Simulation summary

- YAlPAs (space group #156): DFT (PBEsol) calculated smallest direct gap 1.313 eV
- CaAgAsO$_4$ (space group #82): AM05 calculated smallest direct gap 2.064 eV
- half-Heusler ZrCoBi, under uniaxial strain of +2% in the [110] direction, other dimensions fixed: TASK calculated smallest direct gap 1.989 eV
- In5P4As (space group Imm2): HSEsol calculated smallest direct gap 1.036 eV
- SnSe (space group P3m1), +1.2% biaxial strain in the (0001) plane: HSE06 hybrid DFT (remark: doubtful) calculated smallest direct gap 1.600 eV; vs lab value: unstrained SnSe (orthorhombic layered, Pnma): smallest direct gap = 1.06 eV (single crystal, 300 K, spectroscopic ellipsometry)
- wurtzite zinc telluride (space group #186), -2.4% equibiaxial strain in (10$\bar{1}$0): rev-vdW-DF2 calculated smallest direct gap 1.040 eV; vs lab value: ZnTe (P63mc): band gap = 2.3 eV (nanostructure, micro-photoluminescence of single nanowires at room temperature)
- strontium tellurate (space group #166): HSE06 hybrid DFT calculated smallest direct gap 2.605 eV
- tin(IV) chloride (space group #215): DD-r2SCANH calculated smallest direct gap 7.086 eV
- perovskite KTO: PBEsol0 calculated smallest direct gap 4.812 eV; vs lab value: smallest direct gap = 4.15 eV (295 K, spectroscopic ellipsometry)
- 2H-aluminum phosphide, +0.8% equibiaxial strain in (0001): r2SCAN50 calculated smallest direct gap 5.425 eV; vs lab value: unstrained AlP (F-43m): smallest direct gap = 3.6 eV (298 K, at zone centre)
- B$_2$NP (space group #122), -3.6% equibiaxial strain in (001): GFN1-xTB (tight binding) calculated smallest direct gap 3.511 eV
- KNa2Sb (space group Fm-3m): GW (G0W0 from PBE) calculated smallest direct gap 1.669 eV; vs lab value: band gap = 1.0 eV
- Rb$_2$CuBi (space group #63): HSE06 hybrid DFT calculated smallest direct gap 1.214 eV, hole mass (harmonic mean over directions) 1.608 m_e
- Zn2SnO4 (space group Pbam): DD-RSH-CAM calculated smallest direct gap 4.489 eV
- LiCdSb (space group #186): r2SCAN0 calculated smallest direct gap 1.577 eV
- Ba$_3$Be$_2$As$_4$ (space group #12): HLE17 (remark: doubtful: the gap is so narrow that the bands may be crossed or inverted) calculated smallest direct gap 0.070 eV